Computed values

iron monoaluminide (space group #166) | PBE | density of states within about 0.4 eV of the Fermi level: 1.051 states/eV per atom | spin polarisation near the Fermi level: -65.22 % | largest spin moment on one atom: 0.734 μB; vs experiment: FeAl (Pm-3m): ordered moment 0 μB (for Fe)
WMo3Si8 (space group C2/m) | r2SCAN | density of states within about 0.4 eV of the Fermi level: 0.096 states/eV per atom
ditantalum silicide (space group #140), Sn substituting for Si, Sn doping level: 25% | r2SCAN | density of states within about 0.4 eV of the Fermi level: 0.549 states/eV per atom
ZrTi3Si8 (space group C222) | PBE | density of states within about 0.4 eV of the Fermi level: 0.347 states/eV per atom
rock-salt hafnium nitride | r2SCAN (remark: doubtful) | density of states within about 0.4 eV of the Fermi level: 0.296 states/eV per atom
iron carbide (space group #167) | PBE | density of states within about 0.4 eV of the Fermi level: 0.883 states/eV per atom | spin polarisation near the Fermi level: -35.95 % | largest spin moment on one atom: 1.794 μB
Ge₇C (space group #156) | rev-vdW-DF2 | density of states within about 0.4 eV of the Fermi level: 0.135 states/eV per atom
AgPtNi₂Cd₃Sn₃ (space group #6) | AM05 | density of states within about 0.4 eV of the Fermi level: 0.349 states/eV per atom
Sn₂Si (space group #74), As substituting for Sn (next to 4 Sn), 1 out of 20 | PBE (remark: doubtful: it relaxed to a cell whose proportions differ from the given one's by over 8%) | density of states within about 0.4 eV of the Fermi level: 0.166 states/eV per atom
HfWN2 (space group P3), neutral W vacancy (site 3 of 3), 36-atom cell | PBE | density of states within about 0.4 eV of the Fermi level: 0.228 states/eV per atom
In₂BAs₃ (space group #156), Sn substituting for B, ε_biaxial = +3%, strain plane (0001) in the ordered-cell basis, doping level 1/4 | RPBE+D3 (remark: doubtful: the cells may differ in a second way, such as a distortion that only some of them made, so their differences needn't come from the stated change) | density of states within about 0.4 eV of the Fermi level: 0.122 states/eV per atom
CaCu5-type YCu₅, neutral Y vacancy, periodic cell with 36 atoms | LDA | density of states within about 0.4 eV of the Fermi level: 0.484 states/eV per atom
Hf₂TiIrSi₄ (space group #6) | LDA (VWN) | density of states within about 0.4 eV of the Fermi level: 0.479 states/eV per atom
1T-niobium disulfide, neutral Nb vacancy, +1% biaxial strain in the (0001) plane, 27-atom supercell | GFN1-xTB (tight binding) (remark: doubtful: it relaxed to a cell whose proportions differ from the given one's by over 8%) | density of states within about 0.4 eV of the Fermi level: 1.079 states/eV per atom
TaW₂ZrSe₆S₂ (space group #6) | LDA | density of states within about 0.4 eV of the Fermi level: 0.516 states/eV per atom
Ti₂CN (space group #166), O substituting for C, O doping level: 14.3% | PBE | density of states within about 0.4 eV of the Fermi level: 0.340 states/eV per atom
half-Heusler MnPtSn (space group F-43m) | LDA | density of states within about 0.4 eV of the Fermi level: 0.560 states/eV per atom | spin polarisation near the Fermi level: -4.92 % | largest spin moment on one atom: 3.376 μB; vs experiment: ordered moment 3.52 μB (cubic half-Heusler, for Mn, 2 K, powder neutron diffraction)
LaNiSi (space group #109), neutral native Ni interstitial, periodic cell with 30 atoms | r2SCAN | density of states within about 0.4 eV of the Fermi level: 0.612 states/eV per atom
fluorite-type cobalt disilicide (space group #225), neutral native Si interstitial, periodic cell with 24 atoms | PBE | density of states within about 0.4 eV of the Fermi level: 0.213 states/eV per atom
Hf₂TiSe₆ (space group #164) | PBE | density of states within about 0.4 eV of the Fermi level: 0.179 states/eV per atom
cobalt ditelluride (space group #58), neutral C interstitial, periodic cell with 24 atoms | PBE | density of states within about 0.4 eV of the Fermi level: 0.686 states/eV per atom
Mo₆InAs (space group #200), Hg substituting for In, 1 out of 4 | PBE | density of states within about 0.4 eV of the Fermi level: 0.524 states/eV per atom
FeNiAs₄ (space group #166), Ru substituting for Fe, 1 out of 4 | LDA | density of states within about 0.4 eV of the Fermi level: 0.562 states/eV per atom
C14 ZrMn₂ | r2SCAN | density of states within about 0.4 eV of the Fermi level: 0.867 states/eV per atom | spin polarisation near the Fermi level: 16.37 % | largest spin moment on one atom: 2.212 μB